CuNiO2 (C2/m), spins up-up-down / SOGGA / density of states within about 0.4 eV of the Fermi level 0.536 states/eV per atom / spin polarisation near the Fermi level 11.15 % / largest spin moment on one atom 0.998 μB / energy relative to the parallel start 42.76 meV per Ni atom
TiZrPtS6 (P3m1), pressurized to 1 GPa / r2SCAN+D3(BJ) / volume 20 Å³ per atom
TiNi3 (P63/mmc) / DFT (r2SCAN) / volume 11 Å³ per atom
Au4AgCuAl2 (R-3m), under +6.75% shear between [11-20] and [1-100] / EAM (force field) / energy relative to the unstrained cell 5.883 meV/atom / shear stress 1.701 GPa
Ag3TeS3F (R3m) / SevenNet-l3i5 (machine-learned potential) / volume 24 Å³ per atom
Mn2N (Pnnm) / PET-OMat-S (machine-learned potential) / energy of formation -0.4 eV per atom
Ta3Co3Al2 (R32) / DFT-PBEsol / energy of formation -0.2 eV per atom
Pb2HgSnTe4 (P2/m) / LAK / volume 35 Å³ per atom
hexagonal La2O3 (P-3m1), -1% biaxial strain in the (11-20) plane / DFT-PBEsol / volume 16 Å³ per atom [lab value: unstrained La2O3 (Ia-3): volume 18.62 Å³/atom (diffraction)]
Sr2SnIrO6 (C2/m) / DFT (r2SCAN) / mean distance from the Sn site to its 6 nearest neighbours 2.055 Å
RuTi2O6 (P312), biaxially strained by +1.5% in the (0001) plane, cell otherwise fixed / DFT (r2SCAN) / density of states within about 0.2 eV of the Fermi level 0.311 states/eV per atom / spin polarisation near the Fermi level -99.94 % / largest spin moment on one atom 1.386 μB / energy relative to the unstrained cell 7.552 meV/atom / mean in-plane stress, positive in tension 8.052 GPa
FeNiF6 (R-3) / DFT (r2SCAN) / volume 12 Å³ per atom
Pb2ZnHgTe4 (P2/m), pressurized to 4.5 GPa / DFT (r2SCAN) / density of states within about 0.2 eV of the Fermi level 0.238 states/eV per atom
VNi2Si3 (I-42d) / DFT (LDA) (remark: doubtful: it includes the strain energy of another functional's geometry) / energy of formation -0.4 eV per atom
CTe2 (Pbcn), pressurized to 2 GPa / HSE06+D3(BJ) (remark: doubtful: it relaxed to a cell whose proportions differ from the given one's by over 8%) / volume 26 Å³ per atom
MnFeGe (Pmmn) / DFT (LDA) (remark: without LO-TO splitting) / top optical phonon 321 cm⁻¹
Ca4TiN4 (P-1), -3% [001] uniaxial strain / DFT-PBEsol / mean electron mass 0.52 electron masses
Mo3Pt5 (Pbam) / MEAM (force field) / lowest optical phonon at the zone centre (negative if imaginary) 43.06 cm⁻¹
C6H5FN2S2 (P21/c) / rVV10 / energy of formation -0.1 eV per atom
Li4Zn3 (I4/mmm) / LDA (VWN) / density of states within about 0.2 eV of the Fermi level 0.348 states/eV per atom
AuCoO2 (P6_3/mmc), -1.5% [0001] uniaxial strain / r2SCAN+rVV10 / volume 11 Å³ per atom
YCoZn4 (F-43m) / PBEsol+DMFT / largest lasting moment of a d shell in the paramagnet 0.063 μB / largest instantaneous moment of a d shell 1.422 μB
Fe3RhPt2 (P3m1) / hybrid DFT (HSE06) / energy of formation -0.1 eV per atom
Ni4AuAgIn6 (P2/m) / DFT-PBEsol / density of states within about 0.4 eV of the Fermi level 0.462 states/eV per atom
1T''-VTe2 (C2/m), under +3.6% shear between [100] and [010] / r2SCAN+D3(BJ) / calculated band gap 0.0 eV
post-perovskite CaPtO3 / DFT (r2SCAN) / longest distance from O to its first shell of neighbours 2.054 Å
Tl2Sc2Bi2S (I4/mmm) / rVV10 (remark: without LO-TO splitting) / top optical phonon 413 cm⁻¹
Al3Ni4 (I4/mmm) / DFT (r2SCAN) / volume 12 Å³ per atom
SnGe3S4 (Pmmm), pressurized to 1 GPa / DFT-PBEsol / density of states within about 0.2 eV of the Fermi level 0.041 states/eV per atom
L12 Ni3Al / SevenNet-0 (machine-learned potential) / longitudinal speed of sound in a polycrystal 5.928 km/s / transverse speed of sound in a polycrystal 3.046 km/s / elastic Debye temperature 453.3 K [lab value: Debye temperature 391 K (calorimetric, specific heat)]
FrRb2TaTe4 (P-42m), P222 atomic arrangement with 67% mixed pairs / sX-LDA (remark: doubtful: it includes the strain energy of another functional's geometry) / energy relative to the I-42m order 8.460 meV/atom
C5H13Cl3N2Mn (P21) / HLE17 / largest spin moment on one atom 4.558 μB